DFT results

At the r2SCAN+U level, SrTiF₅ (C2/c, monoclinic) shows a formation energy per atom of -3.91 eV/atom.
At the r2SCAN level, Ag₃F₄ (I4/mmm, tetragonal) shows a volume magnetization μ_0M of 0.11 T and an electron spin polarisation at ε_F of -71 %.
According to r2SCAN, Ti₄AlSnC₂ (P-6m2, hexagonal) has a V/N of 14.4 Å³ per atom.
At the r2SCAN level, M23C6-type Mo₂Cr₂₁C₆ shows a mean Mo Bader volume of 15.5 Å3, a mean Cr Bader volume of 10.3 Å3 and a mean C Bader volume of 9.9 Å3.
According to r2SCAN, TiPd₃Be₂ (P4/mmm, tetragonal) has a Ti 3d orbital occupancy per atom of 2.8, an occupied Ti 3d band centre relative to E_F of -1.82 eV, a Pd 4d orbital occupancy per atom of 9.2 and an occupied Pd 4d band centre relative to E_F of -3.95 eV.
According to r2SCAN, Zr₂MnAl (P4/mmm, tetragonal) has a maximum spin moment within an atomic sphere of 3.75 Bohr magnetons.
According to HSE06, Li₂VOF₄ (Cc, monoclinic) has a calculated bandgap energy of 3.72 eV.
At the r2SCAN+rVV10 level, HgBi₂ (P-3m1, trigonal) (remark: metallic, and in good metals electrons carry most of the heat) shows a Pugh's ductility index (B/G) of 2.22, a longitudinal sound velocity v_L of 2.02 km/s, a shear-wave speed c_s of 1.07 km/s, an average sound speed v_avg of 1.20 km/s, a Debye temperature T_D of 112 K and a minimum lattice thermal conductivity of 0.23 W m-1 K-1.
At the r2SCAN+rVV10 level, CsRbAg₂HfSe₄ (P2, monoclinic) shows a mean net atomic charge of Cs from Bader analysis of 0.79 e, a mean net atomic charge of Rb from Bader analysis of 0.83 e, a mean net atomic charge of Ag from Bader analysis of 0.19 e, a mean net atomic charge of Hf from Bader analysis of 1.90 e and a mean net atomic charge of Se from Bader analysis of -0.98 e.
According to r2SCAN+U, La₅CoRe₃O₁₆ (P-1, triclinic) has a volume magnetization μ_0M of 0.036 T. In experiments on it, the saturation moment per atom is 0.052 μB (powder, in a saturating field, 2 K, SQUID magnetization at 5 T).
At the r2SCAN level, RhPdZnAl (P4mm, tetragonal) shows a real part ε_1 of the complex permittivity for 633 nm light of -2.9 and an imaginary dielectric function ε_2(633 nm) of 14.
According to r2SCAN+U, Tl₂SrPuCl₈ (P-1, triclinic) has a magnitude of the spin contribution to the plutonium magnetic moment in the presence of SOC of 3.68 Bohr magnetons and a net spin moment with SOC of 3.85 μB per formula unit.
At the r2SCAN level, La₂Pd₃As (Fmmm, orthorhombic) shows an imaginary dielectric function ε_2 (interband only) at 0.5 eV of 41, an imaginary dielectric function ε_2 (interband only) at 0.75 eV of 29, an imaginary dielectric function ε_2 (interband only) at 1 eV of 25, an imaginary dielectric function ε_2 (interband only) at 1.25 eV of 27, an imaginary dielectric function ε_2 (interband only) at 1.5 eV of 21 and an imaginary dielectric function ε_2 (interband only) at 2 eV of 16.
According to r2SCAN, Ca₂NiAu (Amm2, orthorhombic) has a total DOS at the Fermi energy calculated with SOC of 0.40 per eV per atom.
According to r2SCAN+rVV10, K₃Pr₂SmSe₆ (C2/m, monoclinic) has a splitting of the top two valence bands of 0.00 eV.
At the r2SCAN level, YPdAs (Pnma, orthorhombic) shows a minimum Pd–As interatomic distance of 2.62 Å and a minimum Y–As interatomic distance of 2.91 Å.